First-principles data

Crystal & Case & Functional & Volume per atom [Å³/atom] & experimental value \\
\hline
LiNbO3-type MgTiO3 & +1% biaxial strain in the (10-10) plane & HSE & 10.3 & unstrained MgTiO3 (R-3): volume = 10.26 Å³/atom (diffraction) \\